HfZr3Si4 (space group Pmmm); PBEsol; mass density 6.753 g/cc; average nearest-neighbor distance 2.729 Å; a 3.882 Å; b-axis length 4.651 Å; lattice constant c 7.689 Å; mean distance between the zirconium site and the 12 closest atoms 2.927 Å
AgCrZrSe4 (space group P2/m); PBE; highest spin magnetic moment among all atomic sites 2.758 μB
dichromium tritelluride (space group R-3), under uniaxial strain of +2.4% in the [0001] direction; LDA; mean ε_trans -0.726 %
ordered AlP0.8As0.2 (space group Imm2); PBE; volume per atom 21.4 A^3/atom
Li2AgAl (space group F-43m); PBEsol+D3(BJ); volume per atom 14.2 A^3/atom [lab value: volume 16.00 Å³/atom (diffraction)]
dicobalt arsenide (space group P4/nmm); PBEsol; volume per atom 11.8 A^3/atom [lab value: Co2As (P-62m): volume 12.40 Å³/atom (diffraction)]
AuAgO8Br2 (space group R3m); LDA; formation energy per atom 0.35 eV atom⁻¹
ordered Mg0.5Zn0.5O (space group R3m), at p = 2 GPa; PBEsol; a 3.216 Å; lattice constant c 31.36 Å; mass density 4.316 g/cc; average nearest-neighbor distance 1.963 Å; minimum first-shell distance around O 1.956 Å; longest O–neighbour distance in the first coordination sphere 1.973 Å
Al2Mo (space group Fmmm); PET-OMAD-S (machine-learned potential); minimum optical phonon frequency ω_min at the Γ point (imaginary modes negative) 94.73 cm⁻¹
Ti4S2Se3Te3 (space group P3m1); r2SCAN+D3(BJ); N(E) within ~0.4 eV of EF 0.339 states/eV per atom
tetragonal zirconium oxide sulfide (space group P4/nmm), -1% biaxial strain parallel to (001); HSE06; calculated band gap Eg 1.55 eV
Ta2Nb4C3 (space group P-3m1); r2SCAN; calculated band gap Eg 0.00 eV
In6AlAs7 (space group I-4m2), in the unit cell of In6AlP7; revPBE+D3(BJ); calculated band gap Eg 0.67 eV
ordered CdS0.5Se0.5 (space group P-4m2), under uniaxial strain of -1% in the [100] direction; Stillinger-Weber (force field); volume per atom 26.1 A^3/atom
TaTi2C3 (space group Immm); PBE; N(E) within ~0.2 eV of EF 0.273 states/eV per atom; Drude ħω_p (rms average over x, y and z) 5.442 eV; direction-averaged resistivity scaling figure of merit (ρ0λ) 11.01 10⁻¹⁶ Ω m²
copper monobromide, 2D sheet; GFN1-xTB (tight binding); calculated band gap Eg 3.13 eV